Q: What does PBEsol give for GaAl2N3 (Imm2)?
A: The lattice parameter a is 3.127 angstrom, the b is 9.377 angstrom, the c-axis length is 4.415 angstrom, the calculated density is 4.251 g/cm³, the average nearest-neighbor distance is 1.901 angstrom and the smallest interatomic separation is 1.890 angstrom.

Q: What does HSE06 give for the (110) surface plane of aluminium nitride (AlN) (F-43m) (slab thickness = 9.3 Å)?
A: The computed smallest valence-to-conduction band gap at the same k-point is 4.077 eV.
As measured, AlN (F-43m) has a smallest direct gap of 5.93 eV (film, spectroscopic ellipsometry).

Task: estimate the HSE06@PBE result for the (11-20) surface of MgZn2Te3 (P3m1) (4.4 Å film).
Answer: computed smallest valence-to-conduction band gap at the same k-point 3.338 eV

Task: estimate the PBE+D3(BJ) result for the wurtzite boron monophosphide(10-10) surface (slab thickness = 13.8 Å) (remark: doubtful: it includes the strain energy of another functional's geometry).
Answer: surface energy 1.92 J/m^2

Q: What does PBE give for the AgCuIn4(100) surface (I422) (slab thickness = 6.9 Å)?
A: The workfunction is 4.00 eV.

Task: estimate the r²SCAN+D4 result for the MgCd2Zn3O6(10-10) surface (P31m) (slab thickness = 15.3 Å).
Answer: ionization energy 5.82 eV

Q: What does PBE+D3(BJ) give for ordered MgI1.25Br0.75 (Cm)?
A: The computed smallest valence-to-conduction band gap at the same k-point is 3.640 eV.

Q: What does r2SCAN give for Zn4GeSiO8 (P3m1)?
A: The computed largest eigenvalue gap in the neighborhood of the Fermi level is 2.546 eV and the computed HOMO-LUMO energy gap ΔEHL is 2.546 eV.

Q: What does PBE+D3(BJ) give for yttrium replacing hafnium in HfSSe (P3m1) (sublattice concentration 1/9)?
A: The lattice parameter a is 3.687 angstrom, the c-axis length is 5.868 angstrom, the doped-site bond distance d_avg, averaged over the 6 nearest neighbours is 2.740 angstrom and the atomic volume change ΔΩ/Ω0 is 0.727 %.

Q: What does PW91 give for the Nb3N5(001) surface (Cmcm) (slab thickness = 15.5 Å)?
A: The ionization energy is 4.58 eV.

Task: estimate the PBE result for the LiPd2Sn(110) surface (Fm-3m) (slab thickness = 4.5 Å) (remark: doubtful).
Answer: electronic density of states near the Fermi level (within about 0.2 eV) 0.424 states/eV per atom

Task: estimate the PBEsol result for Co2IrAl3 (P-3m1) (remark: doubtful).
Answer: electronic density of states near the Fermi level (within about 0.4 eV) 0.385 states/eV per atom

Q: What does HSE06 give for the (10-10) surface of 4H-SiC (P63mc) (10.7 Å film, hydrogen-capped)?
A: The conduction band minimum below the vacuum level is 2.06 eV.

Task: estimate the PBE result for the (010) surface of PdNi3GeSi (P21/m) (5.6 Å film).
Answer: average nearest-neighbor distance 2.366 angstrom, height difference between the highest and lowest nuclei in the film 4.155 angstrom and smallest interatomic separation 2.269 angstrom

Q: What does PBEsol give for Ti substituting for Nb (3-fold site) in NaLiNb2O6 (R3) (1 in 8)?
A: The cell spin magnetic moment is 1 μ_B and the max. atomic spin moment ms is 0.147 μ_B.

Task: estimate the SevenNet-l3i5 (machine-learned potential) result for the CrB-type YGe(010) surface (slab thickness = 16.1 Å).
Answer: surface energy 0.67 J/m^2

Task: estimate the PBE result for the (001) surface of InBi (P4/nmm) (5.0 Å film).
Answer: computed band gap 0.00 eV

Task: estimate the PBE+D3 result for the L21 LuCu2In(110) surface (slab thickness = 9.3 Å) (remark: doubtful: it includes the strain energy of another functional's geometry).
Answer: surface energy 1.71 J/m^2

Q: What does HSE06@PBE give for ordered Sn0.5Ge0.5Se (R3m) (remark: doubtful: the step to a band edge, which was taken from another method's bands, may not hold here)?
A: The computed smallest valence-to-conduction band gap at the same k-point is 0.298 eV.

Q: What does PBEsol give for the PtPd2Ni3Si3(010) surface (Amm2) (slab thickness = 21.0 Å)?
A: The workfunction is 4.84 eV.

Q: What does r2SCAN give for gold replacing platinum (next to 4 Bi, 3 Lu and 1 Sc) in LuScPt2Bi2 (R3m) (sublattice concentration 1/8) (remark: doubtful)?
A: The electronic density of states near the Fermi level (within about 0.4 eV) is 0.179 states/eV per atom.

Task: estimate the PBE+D3(BJ) result for WNbS2Se2 (P3m1).
Answer: lattice parameter a 3.287 angstrom and c-axis length 12.35 angstrom

Q: What does PBE give for a neutral oxygen interstitial in PtPdSi (I-4m2) (referenced to the elemental phases, 24 atoms per supercell, biaxial ε∥ = +3% in (001)) (remark: doubtful: it includes the strain energy of another functional's geometry)?
A: The defect formation energy is 0.75 eV.

Q: What does PBEsol give for LaRh2B2C (I4/mmm)?
A: The lattice parameter a is 3.852 angstrom, the c-axis length is 10.27 angstrom, the calculated density is 8.245 g/cm³, the average nearest-neighbor distance is 1.939 angstrom and the smallest interatomic separation is 1.503 angstrom.
When it is measured, a = 3.896, c = 10.247 Å (polycrystal, powder X-ray diffraction).